DFT results

SevenNet-0 (machine-learned potential) run on Ag3SeF2 (space group Immm) (remark: doubtful: it relaxed to a cell whose proportions differ from the given one's by over 8%) finished: shear modulus (Hill average) = 6.77 GPa, Young's modulus (Hill average) = 19.44 GPa, Poisson's ratio (Hill average) = 0.436, longitudinal speed of sound in a polycrystal = 2.909 km/s, transverse speed of sound in a polycrystal = 0.981 km/s, elastic Debye temperature = 128.4 K
MACE-MPA-0 (machine-learned potential) run on Sr2SbBr (space group P4/mmm) finished: shear modulus (Hill average) = 16.71 GPa, Young's modulus (Hill average) = 42.87 GPa, elastic constant C11 = 45.48 GPa, elastic constant C12 = 31.08 GPa, elastic constant C13 = 13.24 GPa, elastic constant C33 = 93.96 GPa
SevenNet-0 (machine-learned potential) run on Nb4ZnSiC2 (space group P-6m2) finished: shear modulus (Hill average) = 55.30 GPa, Young's modulus (Hill average) = 149.0 GPa, elastic constant C11 = 217.4 GPa, elastic constant C12 = 115.3 GPa, elastic constant C13 = 140.8 GPa, elastic constant C33 = 240.2 GPa
SevenNet-l3i5 (machine-learned potential) run on Ti2CAs (space group P6_3/mmc) (remark: doubtful: it relaxed to a cell whose proportions differ from the given one's by over 8%) finished: shear modulus (Hill average) = 70.20 GPa, Young's modulus (Hill average) = 179.7 GPa, elastic constant C11 = 213.7 GPa, elastic constant C12 = 71.93 GPa, elastic constant C13 = 107.2 GPa, elastic constant C33 = 233.1 GPa
PET-OMat-S (machine-learned potential) run on BeInAlSe4 (space group I-4) finished: shear modulus (Hill average) = 23.88 GPa, Young's modulus (Hill average) = 59.46 GPa, elastic constant C11 = 60.07 GPa, elastic constant C12 = 27.19 GPa, elastic constant C13 = 29.40 GPa, elastic constant C33 = 57.21 GPa
DFT (PBEsol) run on CdGePBi (space group I212121) finished: shear modulus (Hill average) = 19.29 GPa, Young's modulus (Hill average) = 51.26 GPa, Poisson's ratio (Hill average) = 0.329, longitudinal speed of sound in a polycrystal = 3.424 km/s, transverse speed of sound in a polycrystal = 1.728 km/s, elastic Debye temperature = 191.5 K
SevenNet-l3i5 (machine-learned potential) run on CaLuSe2 (space group R-3m) finished: shear modulus (Hill average) = 27.88 GPa, Young's modulus (Hill average) = 72.46 GPa, elastic constant C11 = 96.01 GPa, elastic constant C12 = 35.56 GPa, elastic constant C13 = 48.84 GPa, elastic constant C33 = 83.94 GPa
PET-MAD-S 1.6 (machine-learned potential) run on Sc2PtGa3 (space group P3m1) finished: shear modulus (Hill average) = 45.62 GPa, Young's modulus (Hill average) = 117.5 GPa, elastic constant C11 = 169.6 GPa, elastic constant C12 = 97.76 GPa, elastic constant C13 = 52.54 GPa, elastic constant C33 = 118.4 GPa
SevenNet-l3i5+D3(BJ) (machine-learned potential) run on LaY3O4Br2I2 (space group I4mm) finished: shear modulus (Hill average) = 18.79 GPa, Young's modulus (Hill average) = 45.69 GPa, highest zone-centre vibration of the computed cell = 568.4 cm⁻¹, energy of mixing from Y2O2BrI and La2O2BrI in the P4mm structure = 7.783 meV/atom, Poisson's ratio (Hill average) = 0.216
EAM (force field) run on Ti3AuAl2 (space group P4/mmm) finished: shear modulus (Hill average) = 20.64 GPa, Young's modulus (Hill average) = 56.06 GPa, elastic constant C11 = 125.4 GPa, elastic constant C12 = 35.31 GPa, elastic constant C13 = 52.65 GPa, elastic constant C33 = 73.54 GPa
PET-OMAD-S+D3(BJ) (machine-learned potential) run on AuCuGa2Te4 (space group I-42m) finished: shear modulus (Hill average) = 16.87 GPa, Young's modulus (Hill average) = 46.24 GPa, elastic constant C11 = 72.17 GPa, elastic constant C12 = 52.08 GPa, elastic constant C13 = 52.96 GPa, elastic constant C33 = 75.83 GPa
DFT (PBEsol) run on LiCdAs (space group P6_3mc) finished: shear modulus (Hill average) = 24.21 GPa, Young's modulus (Hill average) = 62.77 GPa, elastic constant C11 = 94.50 GPa, elastic constant C12 = 46.11 GPa, elastic constant C13 = 26.93 GPa, elastic constant C33 = 79.24 GPa
PET-OMat-S (machine-learned potential) run on Cd5HgS4Te2 (space group P3m1) finished: shear modulus (Hill average) = 15.52 GPa, Young's modulus (Hill average) = 41.64 GPa, elastic constant C11 = 63.62 GPa, elastic constant C12 = 34.49 GPa, elastic constant C13 = 30.30 GPa, elastic constant C33 = 76.18 GPa
PET-OMat-S (machine-learned potential) run on Mg3Si2 (space group P4/mbm) finished: shear modulus (Hill average) = 29.77 GPa, Young's modulus (Hill average) = 76.72 GPa, elastic constant C11 = 105.6 GPa, elastic constant C12 = 56.78 GPa, elastic constant C13 = 31.18 GPa, elastic constant C33 = 99.00 GPa
DFT (PBEsol) run on GaAlTe3 (space group R3c) finished: shear modulus (Hill average) = 17.46 GPa, Young's modulus (Hill average) = 47.48 GPa, elastic constant C11 = 87.04 GPa, elastic constant C12 = 49.73 GPa, elastic constant C13 = 35.62 GPa, elastic constant C33 = 92.95 GPa
MACE-MPA-0 (machine-learned potential) run on ScTaO4 (space group Cmmm) finished: shear modulus (Hill average) = 89.84 GPa, Young's modulus (Hill average) = 232.4 GPa, Poisson's ratio (Hill average) = 0.293, longitudinal speed of sound in a polycrystal = 6.824 km/s, transverse speed of sound in a polycrystal = 3.691 km/s, elastic Debye temperature = 533.2 K
DFT (PBEsol) run on CsKNa2C4 (space group Pmm2) finished: shear modulus (Hill average) = 7.24 GPa, Young's modulus (Hill average) = 19.79 GPa, highest zone-centre vibration of the computed cell = 1849 cm⁻¹, energy of mixing from KNaC2 and CsNaC2 in the Pmmn structure = 14.95 meV/atom, Poisson's ratio (Hill average) = 0.367, longitudinal speed of sound in a polycrystal = 3.657 km/s
PET-MAD-S 1.6 (machine-learned potential) run on Hf3NbAl2C2 (space group P3m1) finished: shear modulus (Hill average) = 111.7 GPa, Young's modulus (Hill average) = 264.9 GPa, elastic constant C11 = 291.3 GPa, elastic constant C12 = 56.37 GPa, elastic constant C13 = 81.65 GPa, elastic constant C33 = 242.6 GPa
PET-OMAD-S (machine-learned potential) run on copper monoxide (space group P4_2/mmc) finished: shear modulus (Hill average) = 17.06 GPa, Young's modulus (Hill average) = 49.32 GPa, elastic constant C11 = 198.9 GPa, elastic constant C12 = 79.14 GPa, elastic constant C13 = 139.6 GPa, elastic constant C33 = 339.0 GPa; vs lab value: CuO (C2/c): shear modulus = 47 GPa (polycrystal, measured elastic data extrapolated to full density), Young's modulus = 125 GPa (polycrystal, measured elastic data extrapolated to full density)
SevenNet-l3i5 (machine-learned potential) run on Y6SbO12 (space group R-3) finished: shear modulus (Hill average) = 61.75 GPa, Young's modulus (Hill average) = 161.8 GPa, elastic constant C11 = 224.6 GPa, elastic constant C12 = 111.1 GPa, elastic constant C13 = 92.71 GPa, elastic constant C33 = 236.4 GPa
PET-OMat-S (machine-learned potential) run on BeMg4SSe4 (space group R3m) finished: shear modulus (Hill average) = 17.96 GPa, Young's modulus (Hill average) = 48.08 GPa, elastic constant C11 = 75.18 GPa, elastic constant C12 = 36.53 GPa, elastic constant C13 = 32.31 GPa, elastic constant C33 = 97.10 GPa
PET-OMat-S (machine-learned potential) run on Hf3Sc3Ru4Ga2 (space group I4/mmm) finished: shear modulus (Hill average) = 71.73 GPa, Young's modulus (Hill average) = 181.9 GPa, highest zone-centre vibration of the computed cell = 272.7 cm⁻¹, energy of mixing from Sc3Ru2Ga and Hf3Ru2Ga in the P4/mmm structure = -47.02 meV/atom, Poisson's ratio (Hill average) = 0.268, longitudinal speed of sound in a polycrystal = 4.853 km/s
PET-OMat-S+D3(BJ) (machine-learned potential) run on TiSe2I2 (space group C2/m) finished: shear modulus (Hill average) = 10.86 GPa, Young's modulus (Hill average) = 27.48 GPa, Poisson's ratio (Hill average) = 0.266
MACE-MPA-0+D3(BJ) (machine-learned potential) run on CsPdO6Cl (space group P312) finished: shear modulus (Hill average) = 13.86 GPa, Young's modulus (Hill average) = 37.97 GPa, elastic constant C11 = 106.6 GPa, elastic constant C12 = 64.47 GPa, elastic constant C13 = 18.33 GPa, elastic constant C33 = 60.46 GPa